First-principles data

Bi2 O6 Sn1 Zn1 in R3, rhombohedral, +1% uniaxial strain along [11-20] by PBEsol => energy relative to the unstrained structure 0.292 meV/atom, applied uniaxial stress (σ > 0 for tension) 0.796 GPa
N2 Nb1 Ti1 in P4/mmm, tetragonal by PBE => density of states within about 0.2 eV of the Fermi energy 0.458 states/eV per atom, average Fermi velocity 7.935 10⁵ m/s
copper monobromide in I4$_1$/amd, tetragonal by PBE+D3(BJ) => softest optical mode frequency at q = 0 (negative if unstable) -79.04 1/cm
niobium(IV) oxide in Fm-3m, cubic, at 6 GPa by PBEsol (remark: without LO-TO splitting) => highest Γ-point phonon frequency 540 1/cm
Ge5 Si9 in R3m, rhombohedral, -1.5% biaxial strain in the (0001) plane by MACE-MPA-0 (machine-learned potential) => volume 20.9 Å³/atom
ordered Al$_{0.5}$In$_{0.5}$N in R-3m, rhombohedral by TPSS => calculated energy band gap 1.74 eV [lab value: Al0.5In0.5N (alloy, wurtzite, P63mc): optical gap 2.56 eV (film, sputtered on sapphire, degenerate n-type 10^20-10^21 cm-3, Burstein-Moss shifted)]
Ge5 Si1 in P-3m1, trigonal, -1% biaxial strain in the (0001) plane by Tersoff (force field) => volume 21.8 Å³/atom
gaspéite (nickelous carbonate), spins alternating (10-10) planes by PBEsol => total magnetic moment per atom 0.00 Bohr magnetons per atom
MoNbCN in Pmm2 by PET-MAD-S 1.6 (machine-learned potential) => G$_{VRH}$ 175.0 GPa, polycrystalline Young's modulus (Hill) 430.7 GPa, polycrystalline Poisson's ratio ν (Hill average) 0.231, longitudinal sound speed in the polycrystalline material 7.766 km s⁻¹, aggregate shear-wave velocity V$_S$ 4.596 km s⁻¹, θ$_D$^el 686.4 K
O12 Pb3 Sn3 W1 in R3, rhombohedral by CHGNet 0.3.0 (machine-learned potential) => softest optical mode frequency at q = 0 (negative if unstable) 38.87 1/cm
silicon(IV) sulfide in P2$_1$/c, monoclinic by PET-OMAD-S+D3(BJ) (machine-learned potential) => heat of formation -0.77 eV per atom [lab value: SiS2 (Ibam): formation enthalpy -250.6 kJ/mol (298 K)]
ordered Ba$_{0.5}$Ca$_{0.5}$SnO$_3$ in I-42m, tetragonal by PBEsol => m$_e$* 0.29 mₑ
K1 La1 O6 Sn2 in P4/mmm, tetragonal, -0.8% biaxial strain in the (100) plane by MACE-MPA-0 (machine-learned potential) => volume 13.7 Å³/atom
Cd1 Pb1 S2 in P4/mmm, tetragonal by PBEsol => volume 22.7 Å³/atom
rock-salt magnesium telluride by LDA => ΔE relative to the WZ phase -31.02 meV/atom
Pb3HgS2Te2 in P4/mmm by PBE => heat of formation -0.29 eV per atom
Au1 Gd2 Sn4 in P-4m2, tetragonal by PBEsol => total magnetic moment per atom 2.00 Bohr magnetons per atom
rutile GeO2 in P42/mnm, started as rutile by PBE => volume 9.6 Å³/atom [lab value: volume 9.26 Å³/atom (diffraction)]
Cu1 Pt1 Zr2 in P4/mmm, tetragonal by PBEsol => softest optical mode frequency at q = 0 (negative if unstable) 75.23 1/cm
CsRbAgInCl6 in F-43m by PET-MAD-S 1.6 (machine-learned potential) => volume 28.7 Å³/atom
tantalum dioxide fluoride in P4/mmm, tetragonal, -1.2% uniaxial strain along [001] by PET-MAD-S 1.6 (machine-learned potential) (remark: without LO-TO splitting) => highest Γ-point phonon frequency 527 1/cm
La1 Te6 Y1 in Amm2, orthorhombic, +1% biaxial strain in the (001) plane by LDA => volume 30.4 Å³/atom
ordered GeS$_{0.2}$Te$_{0.8}$ in Cm, monoclinic, +2.4% biaxial strain in the (001) plane, other dimensions held by PBEsol => m$_e$* 0.21 mₑ
ordered W$_{0.5}$Mo$_{0.5}$Se$_2$ in Pmmn, orthorhombic, -3% uniaxial strain along [001] by PET-OMAD-S+D3(BJ) (machine-learned potential) (remark: without LO-TO splitting) => highest Γ-point phonon frequency 352 1/cm